Simulation summary

In the lab, WS2 (P63/mmc) shows a highest zone-centre phonon of 438 cm⁻¹ (at 300 K, by infrared reflectance, on a pressed pellet). At the PBE+D3(BJ) level, WS2 [P63/mmc] (+1% biaxial strain in the (0001) plane) (remark: without LO-TO splitting) shows a highest optical phonon frequency at Γ of 434 cm^-1.